[PBE] Hf7NbC4 (space group R3m, rhombohedral): D_calc = 11.78 g/cm3, average nearest-neighbour interatomic distance = 2.235 Å, lattice constant a = 6.515 Å, lattice parameter c = 16.00 Å, average Hf-site bond length (3 nearest neighbors) = 2.271 Å
[PBEsol] HfZr2Ti2N5 (space group R-3m, rhombohedral): D_calc = 8.139 g/cm3, average nearest-neighbour interatomic distance = 2.188 Å, lattice constant a = 3.129 Å, lattice parameter c = 38.02 Å, average Ti-site bond length (6 nearest neighbors) = 2.161 Å
[PBE] cesium hexafluoroarsenate (space group R-3, rhombohedral): D_calc = 3.537 g/cm3, average nearest-neighbour interatomic distance = 1.959 Å, lattice constant a = 8.024 Å, lattice parameter c = 8.130 Å, average Cs-site bond length (12 nearest neighbors) = 3.288 Å [experimental value: a = 7.723 Å (single crystal, single-crystal X-ray diffraction)]
[LDA] MoIrCuAl6 (space group I4mm, tetragonal): D_calc = 5.752 g/cm3, average nearest-neighbour interatomic distance = 2.495 Å, lattice constant a = 3.985 Å, lattice parameter c = 18.67 Å, average Ir-site bond length (8 nearest neighbors) = 2.494 Å
[PBEsol] HFeO2 (space group Cmcm, orthorhombic), starting from the Cmcm structure: D_calc = 4.517 g/cm3, average nearest-neighbour interatomic distance = 1.563 Å, lattice constant a = 2.997 Å, b = 11.41 Å, lattice parameter c = 3.819 Å, closest interatomic contact involving iron = 1.916 Å [experimental value: density = 4 g/cm³ (lepidocrocite (γ)), a = 3.08, b = 12.5, c = 3.87 Å (295 K, on the paper's own axes)]
[PBEsol] AgCo3 (space group Pmmm, orthorhombic): D_calc = 9.790 g/cm3, average nearest-neighbour interatomic distance = 2.401 Å, lattice constant a = 2.598 Å, b = 3.462 Å, lattice parameter c = 5.367 Å, average Ag-site bond length (12 nearest neighbors) = 2.653 Å
[PBE] InN (space group P63/mmc): D_calc = 8.015 g/cm3, average nearest-neighbour interatomic distance = 2.374 Å, lattice constant a = 3.290 Å, lattice parameter c = 5.693 Å, closest interatomic contact involving indium = 2.374 Å [experimental value: InN (P63mc): density = 6.81 g/cm³ (298 K)]
[PBEsol] Hf3GeO8 (space group Cmmm, orthorhombic): D_calc = 9.961 g/cm3, average nearest-neighbour interatomic distance = 2.124 Å, lattice constant a = 7.061 Å, b = 9.944 Å, lattice parameter c = 3.495 Å, average Ge-site bond length (8 nearest neighbors) = 2.108 Å
[LDA] TaNbAl6 (space group C2/m, monoclinic): D_calc = 5.922 g/cm3, average nearest-neighbour interatomic distance = 2.683 Å, lattice constant a = 9.290 Å, b = 3.796 Å, lattice parameter c = 7.593 Å, β (conventional cell) = 114.1 deg
[PBEsol] TaVO4 (space group P-421m, tetragonal), opposite spins on successive (100) layers: D_calc = 7.542 g/cm3, average nearest-neighbour interatomic distance = 1.967 Å
[PBE] HfNb (space group R-3m, rhombohedral): D_calc = 11.05 g/cm3, average nearest-neighbour interatomic distance = 3.056 Å, lattice constant a = 3.078 Å, lattice parameter c = 14.92 Å, average Hf-site bond length (12 nearest neighbors) = 3.067 Å
[PBEsol] Ta4Co7Ni (space group C2/m, monoclinic): D_calc = 13.54 g/cm3, average nearest-neighbour interatomic distance = 2.474 Å, lattice constant a = 8.112 Å, b = 4.705 Å, lattice parameter c = 8.152 Å, β (conventional cell) = 109.6 deg